L12 SnNi3 by HSE06 → enthalpy of formation -0.18 eV atom⁻¹ [measured: SnNi3 (P63/mmc): formation enthalpy -93.8 kJ/mol, or -0.243 eV per atom]
Fe2Ni9Si (P4/mmm) by r2SCAN → enthalpy of formation -0.22 eV atom⁻¹
tetragonal Pb3Zn2S5 (I4/mmm) by r2SCAN → enthalpy of formation -0.60 eV atom⁻¹
orthorhombic BaCaCdSb2 (Cmc21) by PBEsol+D3 (remark: doubtful: it includes the strain energy of another functional's geometry) → enthalpy of formation -0.94 eV atom⁻¹
tetragonal Ti4O5 (I4/m) by WC (remark: doubtful: it includes the strain energy of another functional's geometry) → enthalpy of formation -2.93 eV atom⁻¹
Rb3NaAu2Bi2 (Pm) by HSE06 → enthalpy of formation -0.43 eV atom⁻¹
rhombohedral PbCdSTe (R3m) by MACE-MPA-0 (machine-learned potential) → enthalpy of formation -0.42 eV atom⁻¹
trigonal ScSiTe3 (P-31m) by rVV10 → enthalpy of formation -0.64 eV atom⁻¹
trigonal Ag5RhPt2 (P3m1) by r2SCAN → enthalpy of formation 0.06 eV atom⁻¹
monoclinic C8H4N2O2 (P21/c) by LDA (remark: doubtful: it includes the strain energy of another functional's geometry) → enthalpy of formation -0.23 eV atom⁻¹
tetragonal Mn2GeSe4 (I-42m) by LDA → enthalpy of formation -0.27 eV atom⁻¹
orthorhombic ZrTe5 (Cmcm) by r2SCAN (remark: doubtful: it includes the strain energy of another functional's geometry) → enthalpy of formation -0.58 eV atom⁻¹